Calculated properties

With rVV10, we obtain for ScBi3S3Te3 (space group Pm, monoclinic) an E_form of -0.69 eV atom⁻¹.
With PET-MAD-S 1.6+D3(BJ) (machine-learned potential), we obtain for MoBr6 (space group P-31m, trigonal) (1.5 GPa) a lowest q = 0 optical phonon frequency ν_opt (minus sign if imaginary) of 55.89 cm^-1.
With PET-OMAD-S+D3(BJ) (machine-learned potential), we obtain for β-TaNO (space group P21/c, monoclinic) (biaxial ε∥ = -0.8%, (010) plane) an average volume per atom of 10.3 Å^3/atom. Experimentally, unstrained TaNO (P21/c) has a volume of 10.76 Å³/atom (diffraction).
Calculations on InKS (space group P21/m, monoclinic) (biaxial ε∥ = +1%, (001) plane) with r2SCAN yield an energy relative to the unstrained structure of 0.452 meV atom⁻¹ and an average in-plane normal stress (+ tensile, − compressive) of 0.236 GPa.
Calculations on GaZnMg6 (space group Pm-3, cubic) with HSE06 yield a lowest q = 0 optical phonon frequency ν_opt (minus sign if imaginary) of 79.53 cm^-1.
With HSE06, we obtain for Be3Sr3Sb2AsH3 (space group R3, rhombohedral) an average volume per atom of 18.1 Å^3/atom.
With LDA, we obtain for SbAsOS2 (space group Cmc21, orthorhombic) an average volume per atom of 19.4 Å^3/atom.
With r2SCAN, we obtain for Al6PtGe2 (space group P-62m, hexagonal) an electronic DOS in a window of about ±0.2 eV centered on the Fermi energy of 0.261 states/eV per atom.